Computed values

According to PET-OMAD-S (machine-learned potential), ordered Ba₀.₅Sr₀.₅TiO₃ (Amm2, #38) (external pressure of 4 GPa) has an average volume per atom of 11.9 A^3/atom.
At the MACE-MPA-0 (machine-learned potential) level, Ga₆Ir₆Mg (P6/mmm, #191) (external pressure of 4 GPa) shows an average volume per atom of 15.8 A^3/atom.
According to r2SCAN, Ba₃O₉SnTi₂ (Cmmm, #65) (+1.2% [100] uniaxial strain) has an average volume per atom of 13.3 A^3/atom.
At the r2SCAN level, chalcopyrite As₂GeMg shows an average volume per atom of 24.6 A^3/atom.
At the PET-OMAD-S (machine-learned potential) level, ordered Sn₀.₈Ge₀.₂Se₀.₂Te₀.₈ (R3m, #160) shows an average volume per atom of 29.0 A^3/atom.
At the GFN1-xTB (tight binding) level, zincblende Si₀.₅Ge₀.₅ (F4̄3m, #216) shows an average volume per atom of 23.1 A^3/atom.
At the PET-OMat-S (machine-learned potential) level, CsCl-type NiSi shows an average volume per atom of 11.2 A^3/atom. As measured, NiSi (Pnma) has a volume of 12.09 Å³/atom (diffraction).
According to PBE, HgZn7Se4S4 (Pm) (+2% biaxial strain in the (001) plane) has an average volume per atom of 23.3 A^3/atom.